First-principles data

LDA gives fluorite CaF2 (+1% (111) biaxial strain) a total (electronic + ionic) dielectric constant of 7.5. Experimentally, unstrained CaF2 (fluorite, Fm-3m) has a static permittivity of 6.92 (static or low frequency).
PET-OMat-S+D3(BJ) (machine-learned potential) predicts that trigonal Te (-1.5% (0001) biaxial strain) has a lowest zone-center optical phonon frequency (negative if imaginary) of 79.73 cm⁻¹.
PBEsol gives GeSiO4 (C2) (uniaxially strained by +1.5% along [001]) a computed VBM–CBM gap of 4.38 eV.
PBE predicts that CuNdLaO4 (I4mm) (uniaxially strained by -0.8% along [110]) has a computed VBM–CBM gap of 0.00 eV.
HSE06@PBE predicts that LiBr (P63/mmc) has a computed smallest direct gap of 6.010 eV. In experiments on LiBr (rock salt, Fm-3m), the band gap is 7.6 eV (mostly low-temperature values).
r²SCAN0 predicts that Zn3CdO4 (R3m) has a computed smallest direct gap of 2.492 eV. Experimentally, Zn3CdO4 (alloy, P63mc) has a band gap of 2.46 eV (film, near-band-edge luminescence).
PET-OMat-S (machine-learned potential) gives In5AsSb4 (R3m) (remark: without LO-TO splitting) a highest phonon wavenumber at q = 0 (without LO–TO splitting) of 194 cm⁻¹.
LDA gives HgCd5S6 (P3m1) ([0001], [11-20] shear strain component = +3.38%) a mh* (harmonic average over directions) of 0.216 m0, an energy relative to the unstrained structure of 1.310 meV atom⁻¹ and a τ_shear of 0.506 GPa.
PBEsol gives Ni11PdFe2Mn2 (Amm2) ((100) in-plane biaxial strain of +2%, no out-of-plane cell relaxation) a nearest-neighbor distance averaged over all atoms of 2.482 Å, a shortest Fe–neighbor distance in the first coordination shell of 2.470 Å and a longest Fe–neighbour distance in the first coordination sphere of 2.598 Å.
LDA predicts that Sn5CuO6 (Cm) (at 10 GPa) has an average volume per atom of 13.8 Å3/atom.
r2SCAN predicts that ZrTiO4 (Cmmm) (keeping the HfZrO4 lattice) (remark: without LO-TO splitting) has a highest phonon wavenumber at q = 0 (without LO–TO splitting) of 709 cm⁻¹. As measured, unstrained ZrTiO4 (alloy, Pbcn) has a highest zone-centre phonon of 799 cm⁻¹ (Raman spectroscopy).
r2SCAN predicts that cubic ZrPbO3 (Pm-3m) (relaxed from Pm-3m) has an average volume per atom of 14.3 Å3/atom. In the lab, ZrPbO3 (Pbam) shows a volume of 14.25 Å³/atom (300 K, diffraction).